At the rSCAN level, Ag₅SbO₄Se (space group No. 129) (constrained to the Ag₅PO₄Se lattice) shows a density of states N(E) averaged over approximately E_F ± 0.4 eV of 0.074 states/eV per atom.

According to HISS, Ga₈C₄S₂TeSe (space group No. 44) (constrained to the Sc₈C₄S₂TeSe lattice) has a density of states N(E) averaged over approximately E_F ± 0.4 eV of 0.122 states/eV per atom.

At the r²SCAN+SOC level, Ta5C3P2 (space group R-3m) (+3% uniaxial strain along [0001]) shows a density of states N(E) averaged over approximately E_F ± 0.2 eV of 0.257 states/eV per atom.

According to GGA-PBEsol, CsY₅S₈ (space group No. 12) has a cell volume per atom of 26.4 Å3/atom.

According to HSE06 hybrid DFT, Sc6TeO12 (space group R-3) (at 4 GPa) has a computed smallest direct gap of 5.656 eV and a median optical transition energy E_med of 10.54 eV.

At the GGA-PBEsol level, HfAl₂F₈ (space group No. 12) shows a B_0 of 53 GPa.

According to r2SCAN meta-GGA, TiFeSi (space group No. 194) has a computed band gap of 0.00 eV.

At the HSE06 hybrid DFT level, Mg₂MnN₃ (space group No. 2) shows a net magnetization of 0.00 μB/atom.

At the r²SCAN50 level, RbB₃S₅ (space group No. 1) shows a computed smallest direct gap of 6.260 eV.

At the GGA-PBEsol level, HfAu₄Zn (space group No. 216) shows a ν_VRH of 0.403, a polycrystalline longitudinal sound velocity of 3.558 km s⁻¹, a v_t (polycrystal) of 1.432 km s⁻¹ and a Θ_D (elastic) of 183.9 K.

At the r2SCAN meta-GGA level, AlMoCo₁₀ (space group No. 148) (remark: doubtful: it includes the strain energy of another functional's geometry) shows an E_f of 0.05 eV per atom.

At the MACE-MPA-0+D3(BJ) (machine-learned potential) level, Ca₃In₂O₆ (space group No. 139) shows a lowest ω_opt(Γ) (< 0 if imaginary) of -157.7 1/cm.

According to GGA-PBEsol, SrCaFeN2 (space group C2/m) has a computed band gap of 0.35 eV.

According to DFT-LDA, PbMgSe₂ (space group No. 12) (remark: doubtful: it includes the strain energy of another functional's geometry) has an E_f of -0.91 eV per atom.

According to HSE06 hybrid DFT, CoC₄N₂H₄I₂ (space group No. 65) has a net magnetization of 0.08 μB/atom.

At the HISS level, defect pyrochlore lead metastannate shows a cell volume per atom of 14.6 Å3/atom. Experimentally, PbSnO3 (Fd-3m) has a volume of 15.39 Å³/atom (diffraction).

At the TPSSh level, C₈H₆S₂ (space group No. 14) shows a computed band gap of 3.23 eV.

According to GGA-PBEsol, CdZr₃O (space group No. 63) has a Θ_D (elastic) of 372.1 K.

At the GGA-PBEsol level, Ti₃Ga₇ (space group No. 12) shows a density of states N(E) averaged over approximately E_F ± 0.2 eV of 0.449 states/eV per atom.

According to GGA-PBEsol, NiAg4Cu3 (space group C2/m) has an E_f of 0.16 eV per atom.

According to optB88-vdW, C4H10O (space group P1) (at 3 GPa) has a computed smallest direct gap of 6.309 eV.

According to HSE06 hybrid DFT, TiV₂CN₂ (space group No. 139) has a cell volume per atom of 8.9 Å3/atom.

According to vdW-DF2, Co₂Al₂Cu (space group No. 160) has a density of states N(E) averaged over approximately E_F ± 0.2 eV of 0.819 states/eV per atom, a spin polarization near the Fermi level of -21.40 % and a max. atomic spin moment m_s of 0.911 μ_B.

At the WC level, SrLa₂Ag₃Au₃ (space group No. 189) shows a density of states N(E) averaged over approximately E_F ± 0.2 eV of 0.678 states/eV per atom.

According to r²SCAN+D3(BJ), Lu2CCl2 (space group R-3m) (at 3 GPa) (remark: doubtful) has a hole conductivity effective mass (directional harmonic mean) of 0.913 m_0.

According to GGA-PBEsol, PtZnPb₂O₆ (space group No. 146) (R3 configuration, 47% heteroatomic pairs) has a computed band gap of 0.00 eV.

According to r2SCAN meta-GGA, InAu₂Sb (space group No. 123) has an a of 4.011 angstrom, a unit-cell edge length c of 5.723 angstrom, a density of 11.37 g/cm3, an average nearest-neighbor distance ⟨d_NN⟩ of 2.836 angstrom, a minimum first-shell coordination distance d_min of Au of 2.836 angstrom and a maximum distance from Au to its first-shell neighbors of 2.861 angstrom.

According to rVV10, C₂₈H₁₂F₄N₄O₂S₂ (space group No. 2) (at 1 gigapascals) (remark: doubtful: the gap is so narrow that the bands may be inverted) has an average electron effective mass of 1.55 m_0.

At the GGA-PBEsol level, FePd₆Sb (space group No. 123) ((001) plane strained biaxially by +3%) shows an a of 4.042 angstrom, a unit-cell edge length c of 7.485 angstrom, a density of 11.09 g/cm3, an average nearest-neighbor distance ⟨d_NN⟩ of 2.726 angstrom, a minimum first-shell coordination distance d_min of Fe of 2.698 angstrom and a maximum distance from Fe to its first-shell neighbors of 2.858 angstrom.

At the r2SCAN meta-GGA level, Cu2Au2Sn (space group P3m1) (remark: doubtful) shows a density of states N(E) averaged over approximately E_F ± 0.2 eV of 0.353 states/eV per atom.

At the HSE06 hybrid DFT level, YPdAl5 (space group P4/mmm) shows a C33 of 204.7 GPa, a C44 of 58.94 GPa, a ν_VRH of 0.218, a polycrystalline longitudinal sound velocity of 6.531 km s⁻¹, a v_t (polycrystal) of 3.922 km s⁻¹ and a Θ_D (elastic) of 491.1 K.

At the r2SCAN meta-GGA level, ilmenite-type MgGeO3 (space group R-3) (-1% uniaxial strain along [0001]) shows an average electron effective mass of 0.36 m_0.